NiMn₂O₃ (P-3m1), -0.8% uniaxial strain along [0001] by rigid-ion Morse (force field) → V/N 10.3 Å³/atom
GaLiGe (P6₃mc) by DFT-PBEsol → V/N 17.2 Å³/atom; vs experiment: volume 17.07 Å³/atom (diffraction)
ordered Sn₀.₅Ge₀.₅Se (R-3m), +3.6% uniaxial strain along [11-20] by PET-OMat-S (machine-learned potential) → V/N 25.5 Å³/atom
MgCd₅S₅Se (P31m) by DFT (r2SCAN) → V/N 25.5 Å³/atom
Al₂TiHf₃C₂ (P-3m1), +1.5% biaxial strain in the (0001) plane by DFT-PBEsol → V/N 16.0 Å³/atom
CuAu-type In₀.₅Ga₀.₅As by DFT-PBEsol → V/N 25.4 Å³/atom
ordered Sn₀.₅Ge₀.₅ (R-3m) by GFN1-xTB (tight binding) → V/N 28.6 Å³/atom
cubic perovskite RbZnF3 (Pm-3m), -1% biaxial strain in the (110) plane by PET-OMAD-S (machine-learned potential) → V/N 13.7 Å³/atom; vs experiment: unstrained RbZnF3 (P63/mmc): volume 14.50 Å³/atom (diffraction)
B₅NP₄ (Cm), -1% uniaxial strain along [010] by DFT-PBEsol → V/N 10.2 Å³/atom
ReWO₆ (P4/mmm) by DFT-PBE → V/N 13.9 Å³/atom
monoclinic InGaO3 (C2/m) by PET-OMat-S+D3(BJ) (machine-learned potential) → V/N 12.6 Å³/atom; vs experiment: InGaO3 (P63/mmc): volume 11.42 Å³/atom (diffraction)
rock-salt MgS (Fm-3m) by RPBE → V/N 18.3 Å³/atom; vs experiment: volume 17.61 Å³/atom (diffraction)
W3Re (Immm) by EAM (force field) → V/N 15.1 Å³/atom
Al₂Ga₂InSb₅ (Cm) by PET-MAD-S 1.6+D3(BJ) (machine-learned potential) → V/N 29.8 Å³/atom
fcc Al by DFT (LDA) → V/N 15.8 Å³/atom; vs experiment: volume 16.41 Å³/atom (diffraction)
KLaHf2O6 (I-42m) by MACE-MPA-0 (machine-learned potential) → V/N 13.8 Å³/atom